According to PET-MAD-S 1.6+D3(BJ) (machine-learned potential), tetragonal BVS4(100) (I-4) (12.6 Å film) has a surface energy σ of 0.4 J/m2.
At the r²SCAN level, a neutral H interstitial defect in rocksalt hafnium mononitride (Fm-3m) (32-atom cell) shows an electronic density of states near the Fermi level (within about 0.4 eV) of 0.270 states/eV per atom.
At the WC level, the (001) surface plane of Mo (molybdenum) (9.4 Å film) shows an electronic density of states near the Fermi level (within about 0.2 eV) of 1.016 states/eV per atom.
According to MACE-MPA-0+D3(BJ) (machine-learned potential), a neutral O-site vacancy (next to 2 Hf and 1 Ti) in monoclinic Hf2ZrTiO8 (Pm) (24-atom cell, from the pure elements) has an E_f of 4.8 eV.
At the PBE+D3(BJ) level, trigonal CdZn3O4 (P3m1) shows a calculated direct band gap of 0.221 eV. In experiments on CdZn3O4 (alloy, P63mc), the band gap is 2.46 eV (film, near-band-edge luminescence).
According to LDA, monoclinic Mn2CrO4 (C2/c) has a calculated maximum gap around the Fermi energy of 0.275 eV and a calculated energy separation between the highest filled and lowest empty states of 0.275 eV.
According to LDA, rhombohedral AgAuSSe(11-20) (R3m) (8.0 Å film) has a surface energy σ of 0.3 J/m2.
According to PBEsol, TiSi2-type titanium digermanide(100) (3.8 Å film) has an electronic density of states near the Fermi level (within about 0.2 eV) of 0.674 states/eV per atom.
At the PBE level, tetragonal Ru2PtNi (P4mm) shows a Debye temperature from elastic constants of 436.3 K.
According to PBE, a C dopant on a N site in orthorhombic HfZrN (Pmn21) (12.5% C) has a unit-cell parameter a of 3.296 Å, a cell length b of 5.404 Å, a lattice parameter c of 5.389 Å, a doped-site bond distance d_avg, averaged over the 6 nearest neighbours of 2.281 Å and a ΔV_atom/V_atom of 0.687 %.
According to LDA, a neutral Li interstitial defect in monoclinic CaCH2O3Cl (C2/m) (32-atom cell, from the pure elements) (remark: doubtful: it includes the strain energy of another functional's geometry) has an E_f of -0.6 eV.
According to rev-vdW-DF2, Mo4SSe7 (Cm) has an average electron effective mass of 0.60 m_e.
According to PET-OMAD-S+D3(BJ) (machine-learned potential), a 2D form of trigonal CuI (cuprous iodide) (P3m1) (2 layers) has a cleavage energy of 0.6 J/m2.
At the r²SCAN+rVV10 level, a vanadium dopant on a W site (next to 2 Re and 6 W) in monoclinic W6Re (C2/m) (16.7% V) shows an electronic density of states near the Fermi level (within about 0.4 eV) of 0.482 states/eV per atom.
At the LDA level, a neutral S-site vacancy (site 2 of 5) in trigonal Cu6SeS5 (P3m1) (36-atom cell, from the pure elements) (remark: doubtful: it includes the strain energy of another functional's geometry) shows an E_f of 2.2 eV.
At the PBE level, orthorhombic TiNbO4 (Cmmm) shows an average volume per atom of 11 Å³/atom.
According to PBE, the (100) surface of Si3CGe2 (Imm2) (9.0 Å film) has an E_vac − E_CBM of 4.8 eV.
At the PBE level, a P dopant on a C site in Nb2SC MAX phase (1 in 8) shows an electronic density of states near the Fermi level (within about 0.4 eV) of 0.488 states/eV per atom.
According to PBE+D3(BJ), a neutral Cu interstitial defect in 2H beta-gallium(II) selenide (32-atom cell) (remark: doubtful: the moment doesn't fit the electron count, so bands are partly filled on this k-mesh) has a total spin moment per cell of 0.509 μ_B and a largest local magnetic moment (spin contribution) of 0.019 μ_B.
According to LDA, body-centered cubic elemental sodium has an average volume per atom of 33 Å³/atom. In experiments on Na (Im-3m), the volume is 39.49 Å³/atom (293 K, diffraction).
At the PET-MAD-S 1.6+D3(BJ) (machine-learned potential) level, trigonal SeS3 (P3121) shows a formation enthalpy of 0.0 eV/atom.
At the PBE+D3(BJ) level, hexagonal lithium iodide shows an average volume per atom of 31 Å³/atom. In the lab, LiI (Fm-3m) shows a volume of 27.00 Å³/atom (diffraction).
At the PBE level, the (0001) surface of Mg (R-3m) (13.0 Å film) (remark: doubtful) shows an electronic density of states near the Fermi level (within about 0.2 eV) of 0.430 states/eV per atom.
At the RPBE level, a neutral Si-site vacancy (site 1 of 4) in monoclinic GeSi2N4 (Pm) (28-atom cell, from the pure elements) (remark: doubtful: it includes the strain energy of another functional's geometry) shows an E_f of 10.5 eV.
At the PBEsol level, a (001)-oriented film of HfC (hafnium monocarbide) (about 12 Å thick, with Ti for the outermost Hf) shows an electronic density of states near the Fermi level (within about 0.2 eV) of 0.182 states/eV per atom.
At the r²SCAN level, tetragonal RuAl2(110) (I4/mmm) (8.9 Å film) shows an avg. NN distance rNN of 2.549 Å, a slab thickness d between the centres of the outermost atoms of 6.681 Å and a smallest interatomic separation of 2.513 Å.
According to PBEsol, rhombohedral Li4Cl3Br (R-3m) has a calculated maximum gap around the Fermi energy of 4.902 eV and a calculated energy separation between the highest filled and lowest empty states of 4.902 eV.
According to PBEsol, the (0001) surface of Rh3Al (P63/mmc) (8.6 Å film) has an electronic density of states near the Fermi level (within about 0.2 eV) of 1.247 states/eV per atom.
At the LDA level, a neutral Zr vacancy in rutile-type ZrO2 (P42/mnm) (24-atom cell, Zr-rich) (remark: doubtful: it includes the strain energy of another functional's geometry) shows an E_f of 17.6 eV.
At the PBEsol level, rhombohedral NbSiC2(11-20) (R3m) (8.0 Å film) shows an avg. NN distance rNN of 1.902 Å, a slab thickness d between the centres of the outermost atoms of 6.495 Å and a smallest interatomic separation of 1.811 Å.
At the SevenNet-l3i5 (machine-learned potential) level, PbFCl-type BaFCl shows an average volume per atom of 24 Å³/atom. Measurements on it find a volume of 23.25 Å³/atom (diffraction).
According to MACE-MPA-0+D3(BJ) (machine-learned potential), InSb (indium(III) antimonide) has a G_VRH of 16.92 GPa, a VRH Young's modulus of 45.09 GPa, an elastic stiffness constant C11 of 56.50 GPa, an elastic stiffness constant C12 of 39.05 GPa, an elastic stiffness constant C44 of 26.30 GPa and a VRH Poisson's ratio of 0.333. In experiments on InSb (F-43m), the shear modulus is 22.1 GPa (isotropic average of measured elastic constants), the Young's modulus is 61.9 GPa (zincblende, isotropic polycrystal average), the C11 is 67.2 GPa (ZnS type, single crystal, adiabatic), the C12 is 36.5 GPa (cubic), the C44 is 30.2 GPa (cubic, single crystal, 298 K) and the Poisson's ratio is 0.298 (isotropic average of measured elastic constants).